rhombohedral barium calcium bismuth bromide BaCaBiBr (space group No. 166)
functional: DFT (r2SCAN)
remark: without LO-TO splitting
highest Γ-point phonon frequency: 170 cm⁻¹

rhombohedral Ti3NbCN3 (space group No. 160)
functional: hybrid DFT (HSE06)
density of states N(E) averaged over approximately EF ± 0.2 eV: 0.284 states/eV per atom

tetragonal rubidium mercury selenide Rb2HgSe2 (space group No. 139)
functional: evGW@r2SCAN
calculated energy band gap: 4.00 eV

hexagonal zirconium tungsten nitride ZrWN2 (space group No. 174)
functional: optB86b-vdW
density of states N(E) averaged over approximately EF ± 0.4 eV: 0.177 states/eV per atom

tetragonal zirconium sulfide ZrS (space group No. 129), +1.6% biaxial strain in (110), no Poisson relaxation
functional: hybrid DFT (HSE06)
calculated energy band gap: 0.00 eV
experiment: unstrained ZrS (NaCl type, Fm-3m): band gap = 0 eV (a metal, no gap)

monoclinic aluminum bismuth selenide AlBiSe2 (space group No. 15)
functional: DFT-PBEsol
formation energy from the elements: -0.59 eV per atom

orthorhombic Ta-Nb-Au compound TaNbAu3 (space group No. 63)
functional: DFT (r2SCAN)
mean atomic volume: 17.4 A^3/atom

TiPd5Si4 (space group P4/mmm), on the lattice of TiRu5Si4
functional: PBEsol+SOC
density of states N(E) averaged over approximately EF ± 0.2 eV: 0.540 states/eV per atom
highest spin moment of any atom: 0.367 μ_B
largest absolute orbital contribution to an atom's magnetic moment: 0.004 μ_B

CuGeSbTe (space group R3m)
functional: v2-sregTM
calculated energy band gap: 0.00 eV

Pt5Au (space group P4/mmm)
functional: EAM (force field)
remark: without LO-TO splitting
highest Γ-point phonon frequency: 147 cm⁻¹

rhombohedral Mg2BiSbO6 (space group No. 148)
functional: SevenNet-0 (machine-learned potential)
compression modulus: 136 GPa

orthorhombic Tl4O4ClFI2 (space group No. 42)
functional: HSE06+D3(BJ)
mean atomic volume: 21.7 A^3/atom

zinc-blende GaSb (space group F-43m)
functional: DFT (LDA)
mean atomic volume: 27.6 A^3/atom

monoclinic CdAsO2Cl (space group No. 11)
functional: hybrid DFT (HSE06)
calculated minimum direct energy gap: 3.959 eV

orthorhombic barium aluminum oxide BaAl2O4 (space group No. 40)
functional: DFT-PBEsol
mean atomic volume: 14.7 A^3/atom
experiment: BaAl2O4 (P6322): volume = 14.88 Å³/atom (diffraction)

Ta2HfC3 (space group Immm), on the lattice of Ta2TiC3
functional: rSCAN
calculated energy band gap: 0.00 eV